First-principles data

Compound; Space group; System; Theory; Result; lab value
ReAcH₉; P6₃/mmc; -; DFT-r2SCAN; "H 1s orbital occupancy per atom 1.0; normalized first moment of the occupied H 1s projected density of states about EF -6.22 eV"; -
YCoAl2; Cmcm; -; DFT-r2SCAN; bulk modulus B0 95 GPa; -
HfInS₂; R-3m; -; DFT-r2SCAN; "principal component of the electric field gradient at the indium site 11.1 ×10²¹ V/m²; asymmetry parameter η of the In EFG tensor 0.00; abs(CQ) for In 207 MHz; highest nuclear quadrupole resonance frequency of indium 34.5 MHz; principal component of the electric field gradient at the hafnium site -5.78 ×10²¹ V/m²; asymmetry parameter η of the Hf EFG tensor 0.00"; -
HfScC; Pmmn; -; DFT-r2SCAN; V/N 16.9 A^3/atom; -
Y₈As₃PS₄; R-3m; -; DFT-r2SCAN; "mean net atomic charge of Y from Bader analysis 1.79 e; mean net atomic charge of As from Bader analysis -1.94 e; mean net atomic charge of P from Bader analysis -2.05 e; mean net atomic charge of S from Bader analysis -1.62 e"; -
CsKTlSb; Amm2; -; r2SCAN+rVV10; "computed lowest direct bandgap 0.45 eV; computed Eg (with SOC) 0.30 eV"; -
AcBaBS₄; P2₁/m; -; r2SCAN shifted to the HSE06 gap; "refractive index at 589 nm for light polarized at 47° to a 2.36; real part of the refractive index for E ∥ b at 589 nm 2.37; n at 589 nm along the indicatrix axis 29° from the crystallographic c axis 2.42"; -
PdNbTiHf; P4mm; -; DFT-r2SCAN; "400–700 nm absorption cross section per volume of a sphere in water in the small-particle limit 16 μm²/μm³; 700–1350 nm absorption cross section per volume of a sphere in water in the small-particle limit 4.1 μm²/μm³"; -
Al₅Cu₅Ca₂; Pmmm; -; DFT-r2SCAN; "elastic stiffness constant C11 194 GPa; elastic stiffness constant C12 52.2 GPa; elastic stiffness constant C13 61.3 GPa; elastic stiffness constant C22 163 GPa; elastic stiffness constant C23 48.3 GPa; elastic stiffness constant C33 151 GPa"; -
Sc₂MgI₆; C2/m; -; DFT-HSE06; "computed lowest direct bandgap 0.44 eV; computed Eg (with SOC) 0.42 eV"; -
In₁₀PdS₁₀; Pbam; -; r2SCAN+rVV10; "In–S nearest-neighbor distance 2.41 Å; Pd–In nearest-neighbor distance 2.57 Å"; -
Gd5Mo2O12; P1; -; r2SCAN+U; "elastic stiffness constant C24 -1.9 GPa; elastic stiffness constant C25 0.0 GPa; elastic stiffness constant C26 -0.6 GPa; elastic stiffness constant C34 1.0 GPa; elastic stiffness constant C35 2.9 GPa; elastic stiffness constant C36 -1.0 GPa"; -
Zn₂RuPa; P2₁/m; 99Ru Mössbauer resonance; DFT-r2SCAN; "isomeric shift of ruthenium referred to Ru metal -0.16 mm/s; signed quadrupole coupling constant (QCC) of Ru 2.07 mm/s; principal component of the electric field gradient at the ruthenium site 26.7 ×10²¹ V/m²; asymmetry parameter η of the Ru EFG tensor 0.22"; -
CaGe3; R-3m; -; DFT-r2SCAN; "imaginary dielectric function ε2 (interband only) at 3 eV 12; imaginary dielectric function ε2 (interband only) at 5 eV 6.1"; -
Y2In2AlSn3; Pmmm; -; DFT-r2SCAN; "unscreened Drude plasma energy 6.39 eV; minimum unscreened plasma energy over polarizations 6.34 eV; lowest-energy plasmon 13.32 eV; −Re(ε)/Im(ε) at a wavelength of 633 nm 0.65; αs (opaque sample) 25 %; visible light transmittance of a 10 nm film 17 %"; -
CoPO4; P21/c; -; r2SCAN+U; "effective electron mass at 20° to the a* axis 3.0 m_e; electron m* (∥ b) 43 m_e"; -
FrPt2S3; R-3m; -; r2SCAN+rVV10; "Pt–S nearest-neighbor distance 2.34 Å; Fr–Pt nearest-neighbor distance 3.60 Å"; -
MnNi₅Se₈; F-43m; -; DFT-r2SCAN; "Ni–Se nearest-neighbor distance 2.34 Å; Mn–Se nearest-neighbor distance 2.40 Å"; -
YLa₃S₆; R-3; -; r2SCAN+rVV10 shifted to the HSE06 gap; "refractive index for 589 nm light polarised normal to the c axis 2.43; refractive index for 589 nm light polarised parallel to the c-axis 2.39"; -
Pd₆SiAs₂; P-62m; -; DFT-r2SCAN; "unscreened Drude plasma energy 4.13 eV; minimum unscreened plasma energy over polarizations 3.80 eV; lowest-energy plasmon 17.86 eV; αs (opaque sample) 42 %; visible light transmittance of a 10 nm film 19 %; bandwidth of hyperbolic dispersion 0.00 eV"; -
In₄LaSr; Imm2; -; DFT-r2SCAN; "mean net atomic charge of Sr from Bader analysis 1.31 e; mean net atomic charge of La from Bader analysis 1.31 e; mean net atomic charge of In from Bader analysis -0.65 e"; -
HfVB4; Immm; -; DFT-r2SCAN; "D(EF) with spin-orbit interaction 0.26 per eV per atom; cohesive energy including spin-orbit coupling 6.75 eV per atom"; -
NiAgBr₄; P2/m; -; r2SCAN+U+rVV10; V/N 25.2 A^3/atom; -
Au₂Cu₁₃; P-1; -; DFT-r2SCAN; "nearest-neighbour Cu–Cu distance 2.48 Å; Cu–Au nearest-neighbor distance 2.58 Å"; -
Zn₄PtCa; F-43m; -; DFT-r2SCAN; "nearest-neighbour Zn–Zn distance 2.52 Å; Pt–Zn nearest-neighbor distance 2.98 Å; Ca–Zn nearest-neighbor distance 2.99 Å"; -
Al₄IrFeY₂; Amm2; -; DFT-r2SCAN; "Drude plasma energy ħΩ_p 2.88 eV; √⟨v_F²⟩ 3.14 ×10⁵ m/s; product of resistivity and mean free path 19.9 ×10⁻¹⁶ Ω m²; minimum plasma frequency 2.05 eV; maximum plasma frequency 3.60 eV; ρ0λ along the best axis 12.6 ×10⁻¹⁶ Ω m²"; -
MgIn4Ga4; I4/mmm; -; DFT-r2SCAN; "abs(CQ) for In 49.6 MHz; highest nuclear quadrupole resonance frequency of indium 7.83 MHz; principal component of the electric field gradient at the gallium site 1.56 ×10²¹ V/m²; asymmetry parameter η of the Ga EFG tensor 0.91; abs(CQ) for Ga 6.44 MHz; highest nuclear quadrupole resonance frequency of gallium 3.64 MHz"; -
Pt₅Ni₆Fe; Immm; -; DFT-r2SCAN; "elastic stiffness constant C11 317 GPa; elastic stiffness constant C12 188 GPa; elastic stiffness constant C13 186 GPa; elastic stiffness constant C22 282 GPa; elastic stiffness constant C23 183 GPa; elastic stiffness constant C33 326 GPa"; -
TlCu2O2; Imma; -; DFT-r2SCAN; V/N 15.0 A^3/atom; volume = 14.99 Å³/atom (diffraction)
Bi₂NiLa₄; I4/mmm; -; r2SCAN+rVV10; E_f -0.79 eV per atom; -
FeScC; Cmmm; -; DFT-r2SCAN; E_f -0.24 eV per atom; -
Pt2CuIn4; R-3m; -; DFT-r2SCAN; D(EF) with spin-orbit interaction 0.40 per eV per atom; -